Simulation summary

| compound | space group | method | volume [Å³/atom] | experimental value |
|---|---|---|---|---|
| RbVO₃ | Pbcm, orthorhombic | PBE+U | 18.6 | volume 17.18 Å³/atom (diffraction) |